Computed values

## monoclinic ZnInGeAs3 (space group Cm, #8)
DFT (r2SCAN) results
a-axis lattice constant: 13.59 Å
b-axis lattice constant: 4.101 Å
unit-cell edge length c: 5.827 Å
mass density: 5.401 g/cm3
average nearest-neighbour interatomic distance: 2.465 Å
∠(a, c) of the conventional cell: 115.3 degrees

## tetragonal Cr8Ir (space group I4/mmm, #139), -1.5% uniaxial strain along [001]
DFT (r2SCAN) results
a-axis lattice constant: 8.623 Å
unit-cell edge length c: 2.800 Å
mass density: 9.704 g/cm3
average nearest-neighbour interatomic distance: 2.388 Å
distance from iridium to the closest atom in its first coordination shell: 2.559 Å
longest Ir–X distance (X = first-shell neighbor): 2.895 Å

## CoRhNi10 (space group I4/mmm)
DFT (r2SCAN) results
a-axis lattice constant: 3.513 Å
unit-cell edge length c: 21.18 Å
mass density: 9.515 g/cm3
average nearest-neighbour interatomic distance: 2.465 Å
distance from cobalt to the closest atom in its first coordination shell: 2.484 Å
longest Co–X distance (X = first-shell neighbor): 2.545 Å

## hexagonal Ti2SnN (space group P63/mmc, #194), +2% biaxial strain in the (0001) plane
DFT (r2SCAN) results
a-axis lattice constant: 3.221 Å
unit-cell edge length c: 13.26 Å
mass density: 6.369 g/cm3
average nearest-neighbour interatomic distance: 2.330 Å
distance from nitrogen to the closest atom in its first coordination shell: 2.123 Å
longest N–X distance (X = first-shell neighbor): 2.123 Å

## hexagonal Na6CrS4 (space group P63mc, #186), spins ferromagnetic
DFT (r2SCAN) results
a-axis lattice constant: 8.995 Å
unit-cell edge length c: 6.790 Å
mass density: 2.221 g/cm3
average nearest-neighbour interatomic distance: 2.596 Å

## orthorhombic Ga6AlPSb6 (space group Imm2, #44), -3% biaxial strain in the (001) plane
hybrid DFT (HSE06) results
a-axis lattice constant: 4.147 Å
b-axis lattice constant: 29.04 Å
unit-cell edge length c: 6.184 Å
mass density: 5.382 g/cm3
average nearest-neighbour interatomic distance: 2.547 Å
distance from phosphorus to the closest atom in its first coordination shell: 2.379 Å

## Ir2InB (space group Cmcm), +1% uniaxial strain along [010]
DFT (r2SCAN) results
a-axis lattice constant: 2.912 Å
b-axis lattice constant: 13.24 Å
unit-cell edge length c: 5.762 Å
mass density: 15.25 g/cm3
average nearest-neighbour interatomic distance: 2.368 Å
distance from indium to the closest atom in its first coordination shell: 2.883 Å

## orthorhombic SrYAgSe3 (space group Cmcm, #63)
DFT (r2SCAN) results
a-axis lattice constant: 4.183 Å
b-axis lattice constant: 13.82 Å
unit-cell edge length c: 10.71 Å
mass density: 5.594 g/cm3
average nearest-neighbour interatomic distance: 2.743 Å

## orthorhombic CoCu5Pd3 (space group Imm2, #44)
DFT-PBEsol results
a-axis lattice constant: 3.536 Å
b-axis lattice constant: 8.030 Å
unit-cell edge length c: 7.895 Å
mass density: 10.31 g/cm3
average nearest-neighbour interatomic distance: 2.553 Å
distance from palladium to the closest atom in its first coordination shell: 2.569 Å

## triclinic C10H14O4Pt (space group P-1, #2)
r2SCAN+rVV10 results
a-axis lattice constant: 5.701 Å
b-axis lattice constant: 6.783 Å
unit-cell edge length c: 7.897 Å
mass density: 2.502 g/cm3
average nearest-neighbour interatomic distance: 1.173 Å
distance from carbon to the closest atom in its first coordination shell: 1.082 Å
expt.: a = 5.724, b = 7.075, c = 7.942 Å (single crystal, 200 K, single-crystal X-ray diffraction, on the paper's own axes)

## LiCrSe2 (space group P-3m1)
DFT-PBEsol results
a-axis lattice constant: 3.650 Å
unit-cell edge length c: 6.139 Å
mass density: 5.083 g/cm3
average nearest-neighbour interatomic distance: 2.564 Å
expt.: a = 3.654, c = 6.289 Å (300 K, neutron powder diffraction)

## TiRuSi (space group Pnma), -2% uniaxial strain along [010]
DFT (r2SCAN) results
a-axis lattice constant: 6.112 Å
b-axis lattice constant: 3.898 Å
unit-cell edge length c: 7.221 Å
mass density: 6.834 g/cm3
average nearest-neighbour interatomic distance: 2.477 Å
distance from ruthenium to the closest atom in its first coordination shell: 2.372 Å

## PbSn4S2Te3 (space group I4/mmm)
DFT (r2SCAN) results
a-axis lattice constant: 4.405 Å
unit-cell edge length c: 31.05 Å
mass density: 6.224 g/cm3
average nearest-neighbour interatomic distance: 2.946 Å

## monoclinic Pb5SnS5Se (space group Pm, #6), -1% uniaxial strain along [100]
hybrid DFT (HSE06) results
a-axis lattice constant: 7.285 Å
b-axis lattice constant: 4.229 Å
unit-cell edge length c: 10.43 Å
mass density: 7.206 g/cm3
average nearest-neighbour interatomic distance: 2.873 Å
distance from selenium to the closest atom in its first coordination shell: 3.018 Å

## monoclinic In3Ga2AlP6 (space group Pm, #6)
DFT (r2SCAN) results
a-axis lattice constant: 5.685 Å
b-axis lattice constant: 4.005 Å
unit-cell edge length c: 12.05 Å
mass density: 4.216 g/cm3
average nearest-neighbour interatomic distance: 2.408 Å
∠(a, c) of the conventional cell: 90.03 degrees

## trigonal Mn6CN2 (space group P-31m, #162), at 10 GPa
DFT-PBEsol results
a-axis lattice constant: 4.659 Å
unit-cell edge length c: 4.296 Å
mass density: 7.600 g/cm3
average nearest-neighbour interatomic distance: 1.890 Å

## rhombohedral Hg2Mg5S4Se3 (space group R3m, #160)
DFT (r2SCAN) results
a-axis lattice constant: 4.143 Å
unit-cell edge length c: 70.89 Å
mass density: 4.198 g/cm3
average nearest-neighbour interatomic distance: 2.511 Å

## orthorhombic CoPd5 (space group Cmmm, #65), spins parallel
DFT-PBEsol results
a-axis lattice constant: 3.808 Å
b-axis lattice constant: 11.48 Å
unit-cell edge length c: 3.840 Å
mass density: 11.69 g/cm3
average nearest-neighbour interatomic distance: 2.668 Å

## orthorhombic Hf3ZrO8 (space group Amm2, #38), +2% biaxial strain in the (001) plane
DFT (r2SCAN) results
a-axis lattice constant: 3.655 Å
b-axis lattice constant: 7.308 Å
unit-cell edge length c: 10.34 Å
mass density: 9.079 g/cm3
average nearest-neighbour interatomic distance: 2.082 Å
distance from zirconium to the closest atom in its first coordination shell: 2.090 Å

## orthorhombic In6TaVO8 (space group Pmm2, #25), -1.6% biaxial strain in the (001) plane
hybrid DFT (HSE06) results
a-axis lattice constant: 5.830 Å
b-axis lattice constant: 7.753 Å
unit-cell edge length c: 6.967 Å
mass density: 5.530 g/cm3
average nearest-neighbour interatomic distance: 2.005 Å
distance from tantalum to the closest atom in its first coordination shell: 1.841 Å

## orthorhombic Ga2BN3 (space group Imm2, #44), at 10 GPa
DFT (r2SCAN) results
a-axis lattice constant: 2.911 Å
b-axis lattice constant: 8.786 Å
unit-cell edge length c: 4.226 Å
mass density: 5.907 g/cm3
average nearest-neighbour interatomic distance: 1.686 Å
distance from nitrogen to the closest atom in its first coordination shell: 1.538 Å

## tetragonal NbRh2Zn (space group I4/mmm, #139)
DFT (r2SCAN) results
a-axis lattice constant: 4.084 Å
unit-cell edge length c: 6.995 Å
mass density: 10.36 g/cm3
average nearest-neighbour interatomic distance: 2.689 Å
distance from rhodium to the closest atom in its first coordination shell: 2.689 Å
longest Rh–X distance (X = first-shell neighbor): 2.888 Å

## cubic tin(IV) sulfide (SnS2) (space group Fd-3m, #227), at 1 GPa
hybrid DFT (HSE06) results
a-axis lattice constant: 10.34 Å
mass density: 4.395 g/cm3
average nearest-neighbour interatomic distance: 2.556 Å
distance from tin to the closest atom in its first coordination shell: 2.556 Å
longest Sn–X distance (X = first-shell neighbor): 2.556 Å
volumetric strain: -2.137 %
expt.: SnS2 (berndtite (beta), P-3m1) at ambient pressure: density 4.46 g/cm³

## cubic TiFe4In (space group F-43m, #216)
DFT-PBEsol results
remark: doubtful
a-axis lattice constant: 6.743 Å
mass density: 8.366 g/cm3
average nearest-neighbour interatomic distance: 2.520 Å
distance from indium to the closest atom in its first coordination shell: 2.795 Å
longest In–X distance (X = first-shell neighbor): 2.920 Å

## NbSe2 (space group P63mc), +1% uniaxial strain along [11-20]
r2SCAN+D3(BJ) results
a-axis lattice constant: 3.461 Å
unit-cell edge length c: 25.17 Å
mass density: 6.340 g/cm3
average nearest-neighbour interatomic distance: 2.593 Å
distance from niobium to the closest atom in its first coordination shell: 2.589 Å
longest Nb–X distance (X = first-shell neighbor): 2.606 Å
expt.: unstrained NbSe2 (hexagonal, high-temperature form): density 6.46 g/cm³

## hexagonal ZrCr6Ge6 (space group P6/mmm, #191), -1.5% uniaxial strain along [0001]
DFT (r2SCAN) results
a-axis lattice constant: 5.027 Å
unit-cell edge length c: 8.110 Å
mass density: 7.850 g/cm3
average nearest-neighbour interatomic distance: 2.518 Å
distance from zirconium to the closest atom in its first coordination shell: 2.792 Å
longest Zr–X distance (X = first-shell neighbor): 3.224 Å

## monoclinic LiYBr4 (space group P2/m, #10), +1% uniaxial strain along [010]
HSE06+D3 results
a-axis lattice constant: 6.775 Å
b-axis lattice constant: 4.114 Å
unit-cell edge length c: 6.896 Å
mass density: 3.768 g/cm3
average nearest-neighbour interatomic distance: 2.771 Å
distance from yttrium to the closest atom in its first coordination shell: 2.738 Å

## orthorhombic Ta3W2Mo3 (space group Pmmm, #47), +1% biaxial strain in the (001) plane
DFT (r2SCAN) results
a-axis lattice constant: 4.571 Å
b-axis lattice constant: 4.591 Å
unit-cell edge length c: 6.374 Å
mass density: 14.88 g/cm3
average nearest-neighbour interatomic distance: 2.781 Å
distance from molybdenum to the closest atom in its first coordination shell: 2.774 Å

## wurtzite lithium bromide, at 1.5 GPa
DFT-PBEsol results
a-axis lattice constant: 4.056 Å
unit-cell edge length c: 6.460 Å
mass density: 3.134 g/cm3
average nearest-neighbour interatomic distance: 2.462 Å
distance from bromine to the closest atom in its first coordination shell: 2.462 Å
longest Br–X distance (X = first-shell neighbor): 2.470 Å
expt.: LiBr (phase not stated) at ambient pressure: density 3.464 g/cm³ (298 K, cubic)

## monoclinic PdSnSe3 (space group C2/m, #12)
r2SCAN+rVV10 results
a-axis lattice constant: 15.36 Å
b-axis lattice constant: 3.759 Å
unit-cell edge length c: 9.604 Å
mass density: 5.785 g/cm3
average nearest-neighbour interatomic distance: 2.495 Å
∠(a, c) of the conventional cell: 107.0 degrees

## Rb2CaCl2I2 (space group I4/mmm)
DFT (r2SCAN) results
a-axis lattice constant: 5.385 Å
unit-cell edge length c: 18.59 Å
mass density: 3.302 g/cm3
average nearest-neighbour interatomic distance: 3.088 Å

## BaOsF6 (space group R-3m)
hybrid DFT (HSE06) results
a-axis lattice constant: 7.580 Å
unit-cell edge length c: 7.285 Å
mass density: 6.068 g/cm3
average nearest-neighbour interatomic distance: 2.051 Å
distance from barium to the closest atom in its first coordination shell: 2.828 Å
longest Ba–X distance (X = first-shell neighbor): 2.920 Å